First-principles data

PET-MAD-S 1.6 (machine-learned potential) predicts that cadmium mercury magnesium selenide (CdHgMg₂Se₄) (Pmm2) has a cell volume per atom of 27.7 A^3/atom.
r2SCAN gives Sc₄Al₃Ru intermetallic (Im3̄m) a cell volume per atom of 18.4 A^3/atom.
PBEsol predicts that ScInGe₂O₇ (C2) has a cell volume per atom of 12.7 A^3/atom.
GFN1-xTB (tight binding) predicts that GaB₅N₅As (P1) has a cell volume per atom of 12.3 A^3/atom.
RPBE predicts that KAg intermetallic (P4/mmm) has a cell volume per atom of 39.1 A^3/atom.
MACE-MPA-0 (machine-learned potential) predicts that Cu₂MnSn intermetallic (Ama2) (remark: not the ground state) has a cell volume per atom of 14.9 A^3/atom. Measurements on Cu2MnSn (Fm-3m) find a volume of 14.72 Å³/atom (diffraction).
PBE gives Al2AsSb (Pmn21) a cell volume per atom of 26.7 A^3/atom.
LDA gives Al₂CS (R3m) a cell volume per atom of 14.9 A^3/atom.
r2SCAN+rVV10 gives rhombohedral graphite (carbon) (R3̄m) a cell volume per atom of 8.7 A^3/atom. In experiments on it, the volume is 8.74 Å³/atom (diffraction).
PBE gives cubic perovskite cesium calcium bromide a cell volume per atom of 38.4 A^3/atom.
PBEsol predicts that Ga₃P₂As (Imm2) has a cell volume per atom of 20.9 A^3/atom.
PBEsol gives hafnium germanate (HfGeO₄) (Fmmm) a cell volume per atom of 25.8 A^3/atom. When HfGeO4 (I41/a) is measured, the volume is 10.34 Å³/atom (diffraction).